DFT results

formula; space group; case; functional; average volume per atom [Å³ per atom]; experiment
PtCoGeSi; Pmc2₁; -; DFT (PBEsol); 13.7; -
Fe₂CuNi₅; Pmmm; -; MACE-MPA-0 (machine-learned potential); 11.3; -
SiGe; P3m1; under 1 GPa; DFT (PBEsol); 21.2; -
MgGe2SnTe5; P3m1; -; rev-vdW-DF2; 28.5; -
GeSi₂O₆; C222; uniaxial [100] strain of -1%; rigid-ion Morse (force field); 14.8; -
Hf₂ZrAl; Pmm2; biaxially strained by -0.8% in the (010) plane; DFT (PBE); 21.0; -
Cs2PbSnCl6; P4/mmm; -; PET-OMAD-S (machine-learned potential); 34.5; -
Li₁₆TaNbP₈O; R3; biaxially strained by +0.5% in the (0001) plane; DFT (PBEsol); 15.8; -
MgCo6Ge6; P6/mmm; +2.4% uniaxial strain along [11-20]; r2SCAN meta-GGA; 12.9; unstrained MgCo6Ge6 (P6/mmm): volume = 13.27 Å³/atom (diffraction)
Ru₂Nb₃C₂N₃; Amm2; -; SevenNet-0 (machine-learned potential); 10.7; -
Cr₃Si; Fm-3m; -; SevenNet-l3i5 (machine-learned potential); 11.6; Cr3Si (Pm-3n): volume = 11.81 Å³/atom (diffraction)
InAlSb₂; Pmc2₁; -; DFT (PBEsol); 31.6; -
ScInGa₂O₆; Cm; -; SevenNet-l3i5 (machine-learned potential); 12.4; -
ZrTiN₂; P-6m2; biaxially strained by -0.75% in the (0001) plane; r2SCAN meta-GGA; 10.7; -
InTeI; P2₁/c; -; rev-vdW-DF2; 37.3; volume = 38.96 Å³/atom (diffraction)
FeCoSi; P-3m1; -; PET-OMat-S (machine-learned potential); 10.9; -